First-principles data

GW (G0W0@PBEsol) run on Y3GaAl3P7 (R3m, No. 160) finished: calculated lowest direct band-gap energy E_dir = 1.931 eV
TASK run on ordered Mg0.4Hg0.6Te (I-4m2, No. 119) finished: calculated lowest direct band-gap energy E_dir = 1.055 eV
DFT (PBEsol) run on VCrNi12In2 (I4/mmm, No. 139) finished: net magnetization = 0.1 Bohr magnetons per atom
MACE-MPA-0 (machine-learned potential) run on ε-Au3In finished: bulk modulus B = 103 GPa
M06-SX run on Sr2CaPBi (P4/mmm) finished: cell volume per atom = 36 Å³ per atom
SCAN+rVV10 run on PN2F5 (P1, No. 1) finished: cell volume per atom = 14 Å³ per atom
hybrid DFT (HSE06) run on Ni8B3C (P422, No. 89), biaxially strained by +2.4% in the (110) plane, cell otherwise fixed finished: DOS within ~0.4 eV of EF = 0.367 states/eV per atom, energy difference ΔE with respect to the unstrained lattice = 16.49 meV atom⁻¹, direction-averaged in-plane stress σip (positive for tension) = 12.18 GPa
DFT (PBEsol) run on YScCTe (P63mc, No. 186) finished: c33 = 182.3 GPa, c44 = 72.87 GPa, ν (Hill average) = 0.255, longitudinal sound velocity vl (polycrystalline) = 5.537 km/s, transverse sound velocity vt of the polycrystalline aggregate = 3.175 km/s, ΘD (elastic) = 389.6 K
DFT (r2SCAN) run on TiNi2Ga (P4/mmm) finished: calculated E_gap = 0.0 eV
DFT (PBEsol) run on Zr4N2O5 (I4cm, No. 108), under biaxial strain of +1% in the (110) plane finished: total (electronic + ionic) dielectric constant = 28
RPA@r2SCAN run on ScNi4Cu (F-43m, No. 216) (remark: doubtful: it includes the strain energy of another functional's geometry) finished: ΔHf = -0.3 eV atom⁻¹
WC run on iron digermanide (P4/mmm, No. 123), ferromagnetic finished: calculated E_gap = 0.0 eV [expt.: FeGe2 (I4/mcm): band gap 0 eV (metallic, no gap)]
DFT (r2SCAN) run on Ga2AlN3 (Cm, No. 8), Cm chemical order, 44% hetero-pairs finished: unit-cell parameter a = 11.63 Å, unit-cell edge length b = 3.160 Å, c = 7.498 Å, crystallographic density Dx = 5.204 g cm⁻³, average nearest-neighbor distance = 1.914 Å, conventional unit cell angle β = 105.1 degrees
MACE-MPA-0 (machine-learned potential) run on 4H-carborundum, shear strain of +3% between the [1-100] and [11-20] directions finished: energy difference ΔE with respect to the unstrained lattice = 4.719 meV atom⁻¹, tangential stress = 4.774 GPa
MACE-MPA-0 (machine-learned potential) run on Zr3O5 (C2/c, No. 15) finished: ΔHf = -3.2 eV atom⁻¹
HSE06+D3 run on POCl3 (Pmn21, No. 31) finished: calculated lowest direct band-gap energy E_dir = 6.497 eV, median optical transition energy E_med = 11.88 eV
vdW-DF3-opt1 run on cadmium carbodiimide (R-3m, No. 166), under biaxial strain of -1.6% in the (0001) plane finished: cell volume per atom = 13 Å³ per atom [expt.: unstrained CdCN2 (R-3m): volume 13.10 Å³/atom (diffraction)]
DFT (r2SCAN) run on Ti2Ru4Ni2Al3Si (I4mm), -2% biaxial strain in the (001) plane finished: cell volume per atom = 13 Å³ per atom
DFT (PBEsol) run on Ba4SO3 (P-43m, No. 215) finished: cell volume per atom = 28 Å³ per atom
DFT (r2SCAN) run on Co3PtNi2 (P2/m, No. 10) finished: DOS within ~0.2 eV of EF = 0.734 states/eV per atom, spin polarisation of the electronic states near the Fermi level = -61.02 %, shear modulus (VRH average) = 88.76 GPa, Hill Young's modulus EH = 234.9 GPa, maximum atom-resolved spin moment = 2.058 Bohr magnetons, ν (Hill average) = 0.323
vdW-DF2 run on CuPN2 (I-42d, No. 122) finished: shear modulus (VRH average) = 92.95 GPa, Hill Young's modulus EH = 236.6 GPa, c11 = 259.0 GPa, c12 = 106.9 GPa, c13 = 137.7 GPa
hybrid DFT (HSE06) run on manganese ditelluride (R-3m, No. 166) finished: net magnetization = 1.1 Bohr magnetons per atom
HISS run on β1-potassium hexafluorouranate(IV) finished: maximum atom-resolved spin moment = 1.710 Bohr magnetons
DFT (PBEsol) run on Ca2Mg2SiGe (Cm, No. 8) finished: ΔHf = -0.5 eV atom⁻¹
DFT (PBEsol) run on NiPdSi2O8 (Imm2, No. 44) finished: cell volume per atom = 9 Å³ per atom
DFT (r2SCAN) run on TiNb3CN3 (R3m), -4.5% biaxial strain in the (10-10) plane finished: cell volume per atom = 10 Å³ per atom
B3LYP run on Zn4O3S (I-42m, No. 121) finished: calculated E_gap = 2.7 eV
HSE06+D3(BJ) run on carbon diselenide (C2/c, No. 15) finished: calculated lowest direct band-gap energy E_dir = 2.543 eV, shear modulus (VRH average) = 3.96 GPa, Hill Young's modulus EH = 10.03 GPa, ν (Hill average) = 0.268
DFT (r2SCAN) run on Ba6Mo3O14 (P3, No. 143) finished: net magnetization = 0.1 Bohr magnetons per atom
DFT (PBEsol) run on Cs2WI6 (Fm-3m, No. 225) finished: ΔHf = -0.9 eV atom⁻¹
MACE-MPA-0 (machine-learned potential) run on Mn5NiCo6 (Cmmm) finished: shear modulus (VRH average) = 86.20 GPa, Hill Young's modulus EH = 220.2 GPa, ν (Hill average) = 0.277, longitudinal sound velocity vl (polycrystalline) = 5.853 km/s, transverse sound velocity vt of the polycrystalline aggregate = 3.251 km/s, ΘD (elastic) = 475.4 K
HSE06+D3(BJ) run on C6H9N5Pd (P-1, No. 2) (remark: doubtful) finished: directionally averaged hole effective mass (harmonic mean) = 4.634 m₀